Computed values

formula  symmetry  experiment  theory  volume [Å³ per atom]
Pt₃Ir₃Fe₄Mn₂  P4/mmm  -  DFT-PBE  13.8
cesium hexafluorobismuthate  Cmcm  CsBiF6 (R-3): volume 18.78 Å³/atom (diffraction)  DFT-PBE  36.8
Sc₂BaF₈  Fm-3m  -  DFT (LDA)  25.2
Sn₂Au₃Rb₃  R-3m  -  DFT (r2SCAN)  38.7
calcium metaborate(I)  -  volume 10.98 Å³/atom (diffraction)  DFT (r2SCAN)  11.0
NaKO  P-43m  -  r2SCANh  17.4
Be₄FeTi  P-6m2  -  DFT (r2SCAN)  10.3
Fe₂Cs₁₀O₃Te₅  P-3m1  -  r2SCAN+rVV10  43.9
K2ZnFeO4  I-4  -  DFT (r2SCAN)  14.7
Tl₂KCs₂F₅  P4₂/m  -  DFT (r2SCAN)  23.3
Eu₃LiN₂  P-6m2  -  DFT (r2SCAN)  22.4
polar orthorhombic zirconium dioxide  -  volume 11.28 Å³/atom (diffraction)  DFT-PBE  11.6
PdAg₂Br₆  Pnnm  -  HSEsol  27.2
Bi2Ge2Te5  C2/m  -  r2SCAN+D4  32.6
ScAsO4  I41/a  -  DFT-PBE  10.7
LiAuCl2  R-3m  -  r2SCANh  21.5